DFT results

SrV3NSe4 in P2/m by HSE06 → theoretical least direct gap 1.00 eV, density 4.99 g/cm³
V2O5 in Pnma by HSE06 → theoretical least direct gap 3.78 eV; vs observed: V2O5 (Pmmn): smallest direct gap = 2.3 eV (powder, diffuse reflectance)
Li3WO4(OH) in P1 by HSE06 → theoretical least direct gap 5.39 eV, theoretical band gap with spin-orbit coupling 5.27 eV
GdO2 in C2/m by HSE06 → theoretical least direct gap 5.64 eV, density 7.78 g/cm³, energy above competing phases 8 meV/atom
NaLi3Sr2S4 in P3m1 by HSE06 → theoretical least direct gap 4.54 eV
MnRuO3(SO4) in Cmc2_1 by r2SCAN+U+rVV10 → theoretical least direct gap 1.37 eV
Ba3MgO4 in P4/nmm by r2SCAN+rVV10 → theoretical least direct gap 2.63 eV
In2WN4 in R-3 by r²SCAN → theoretical least direct gap 2.35 eV
GaAl(OH)2F4 in Imma by HSE06 → theoretical least direct gap 6.76 eV, density 2.73 g/cm³, energy above competing phases 28 meV/atom
SnIrS4 in P-1 by r2SCAN+rVV10 → theoretical least direct gap 0.49 eV
YMg3AsP2 in P63mc by r²SCAN → theoretical least direct gap 1.82 eV
Be6P3N in P-1 by HSE06 → theoretical least direct gap 1.81 eV
InAlO3 in R3c by HSE06 → theoretical least direct gap 4.22 eV, density 6.22 g/cm³, energy above competing phases 67 meV/atom
CdAlSbSe in Cc by HSE06 → theoretical least direct gap 1.58 eV
Zn2Sb2Te5 in R-3m by HSEsol → theoretical least direct gap 0.86 eV, theoretical band gap with spin-orbit coupling 0.43 eV, density 6.10 g/cm³, energy above competing phases 52 meV/atom
Y2O2(O2) in P2_1/c by r2SCANh → theoretical least direct gap 5.52 eV, theoretical band gap with spin-orbit coupling 5.36 eV, density 5.53 g/cm³, energy above competing phases 58 meV/atom
NaBaTaVO6 in P4/nmm by HSE06 → theoretical least direct gap 1.90 eV
HfTiO4 in I41/a by HSE06 → theoretical least direct gap 5.12 eV
Ca4BiSbTe in I212121 by optB86b-vdW → theoretical least direct gap 1.29 eV
PdSeO3 in P2_1/m by HSE06 → theoretical least direct gap 3.22 eV, theoretical band gap with spin-orbit coupling 2.80 eV; vs observed: PdSeO3 (P21/m): optical gap = 2.71 eV (nanostructure, 2 layers, UV-vis absorption)
Mn2MoO6 in P42/mnm by r2SCAN+U → theoretical least direct gap 1.34 eV
CoTi2WN5 in Cm by HSE06 → theoretical least direct gap 1.58 eV, density 7.14 g/cm³
CaTiO3 in R-3 by B3LYP → theoretical least direct gap 5.66 eV, density 3.65 g/cm³; vs observed: CaTiO3 (orthorhombic perovskite, Pnma): smallest direct gap = 3.5 eV (Gamma-Gamma, approximate); CaTiO3 (orthorhombic, Pnma): density = 4.1 g/cm³
Ag2TaSbO6 in Imma by HSE06 → theoretical least direct gap 2.88 eV
LaMnSbTe in Pmmn by r2SCAN+rVV10 → theoretical least direct gap 0.26 eV
Cs2MgTe2 in Ibam by HSE06 → theoretical least direct gap 3.38 eV
Be3WN4 in Pmn2_1 by HSE06 → theoretical least direct gap 4.48 eV
CoAlO3 in R3c by r²SCAN → theoretical least direct gap 1.69 eV
KSrGeNbO6 in F-43m by HSE06 → theoretical least direct gap 4.53 eV
Tl3HgNi4O14 in R-3m by r²SCAN → theoretical least direct gap 0.15 eV, theoretical band gap with spin-orbit coupling 0.09 eV
alpha-NiS in P6_3/mmc by HSE06 → theoretical least direct gap 2.54 eV
Zn3InN3 in Cmc2_1 by r²SCAN → theoretical least direct gap 0.08 eV